DFT results

The V_Sb⁰ defect in CuPt-ordered GaAs₀.₅Sb₀.₅ in R3m (28-atom cell) was studied in PBE, where its density of states within about 0.4 eV of the Fermi level equals 0.143 states/eV per atom.

tetragonal Zr₃CN₂ in I4/mmm was studied in LAK, where its density of states within about 0.4 eV of the Fermi level equals 0.239 states/eV per atom.

Within vdW-DF-cx, ThCr2Si2-type BaPd₂As₂ (remark: doubtful: it includes the strain energy of another functional's geometry) is found to have a formation energy of -0.76 eV per atom.

B2 ruthenium aluminide (110) in Pm3̄m (10.5 Å film) was studied in PBEsol, where its surface energy equals 2.53 J/m².

Within PBEsol, orthorhombic Ta₂GeTe (010) in Imm2 (5.4 Å film) is found to have a work function of 4.37 eV.

Within PBE+D3(BJ), a two-dimensional crystal of monoclinic SnGeS₂Se₂ in P2/m (1 layer) is found to have a mean distance to the nearest neighbour of 2.524 Å, a height between the outermost atoms of 3.213 Å, a lattice constant a of 3.623 Å and a lattice constant b of 6.274 Å.

A sheet of Bi3SbS2Te4 in Cm (2 layers) was studied in rev-vdW-DF2 (remark: doubtful), where its ionization energy equals 5.10 eV.

rhombohedral Al₂CS (112̄0) in R3m (3.5 Å film) was studied in PBE, where its ionization energy equals 4.89 eV.

Within HSE06@PBE, orthorhombic ordered ZnS₀.₅Se₀.₅ (010) in Pmc2₁ (6.8 Å film) is found to have an electron affinity of 3.58 eV.

The Se_Br defect in hexagonal RbPb₂PBr₂ in P6̄m2 (12.5% Se) was studied in PBE (remark: doubtful: the moment doesn't fit the electron count, so bands are partly filled on this k-mesh), where its calculated widest gap near the Fermi level equals 0.373 eV and its calculated gap between filled and empty levels equals 0.000 eV.

CsCaBr3 in P63/mmc was studied in RPBE (remark: doubtful: it includes the strain energy of another functional's geometry), where its formation energy equals -1.97 eV per atom.

The S_Se defect (7-fold site) in hexagonal Na₆ZnSe₄ in P6₃mc (1 in 16) was studied in PBEsol, where its lattice constant a equals 9.262 Å, its lattice constant c equals 7.070 Å, its mean distance from the doped site to its nearest neighbour equals 2.350 Å and its change in volume per atom equals -0.647 %.

Within LDA, the (110) surface of zinc-blende SiGe in F-43m (3.9 Å film, hydrogen-capped) is found to have an ionization energy of 5.00 eV.

The (100) surface of ZrCuSiAs in P4/nmm (7.3 Å film) was studied in PBEsol, where its work function equals 4.59 eV.

Within LDA, monoclinic ordered Si₀.₅Ge₀.₅O₂ (100) in P2₁ (4.4 Å film) (remark: doubtful: it includes the strain energy of another functional's geometry) is found to have a surface energy of 0.56 J/m².

CuPt-ordered Ga₀.₅Al₀.₅As (112̄0) (12.1 Å film) was studied in PBEsol, where its surface energy equals 0.76 J/m².

TaTe4 in P4/mcc was studied in PBEsol, where its volume equals 28.5 Å³ per atom. Measurements on TaTe4 (P4cc) find a volume of 28.89 Å³/atom (diffraction).

Within PBEsol, triclinic NaLiCa₂H₂Si₂O₈ in P1 is found to have a hole mass (harmonic mean over directions) of 2.027 m_e and an energy of mixing from NaCaHSiO4 and LiCaHSiO4 in the P21 structure of 3.092 meV/atom.

tetragonal scandium phosphate (100) in I4̄ (14.3 Å film) was studied in MACE-MPA-0 (machine-learned potential), where its surface energy equals 0.86 J/m².

Within PBE, the Sc_Hf defect in tetragonal hafnium carbide in I4/mmm (under +0.5% of biaxial strain in the (001) plane, 12.5% Sc) is found to have a density of states within about 0.4 eV of the Fermi level of 0.190 states/eV per atom.

The Cl_S defect (site 3 of 5) in monoclinic ordered Cd₀.₈Hg₀.₂S in Cm (1 in 15) was studied in HSE06, where its calculated widest gap near the Fermi level equals 1.172 eV and its calculated gap between filled and empty levels equals 0.000 eV.

Within r2SCAN, the (10-10) surface of wurtzite CdS in P63mc (14.5 Å film) (remark: doubtful: it includes the strain energy of another functional's geometry) is found to have a surface energy of 0.42 J/m².

Within PBE0+D3(BJ), the Ti_Al defect in trigonal YInAlN₃ in P3m1 (1 in 9) (remark: doubtful) is found to have a net spin moment of the cell of 1 μB and a largest spin moment on one atom of 0.638 μB.

Within PET-MAD-S 1.6 (machine-learned potential), monoclinic HfZrMo₂C₄ (010) in C2/m (6.3 Å film) is found to have a surface energy of 2.88 J/m².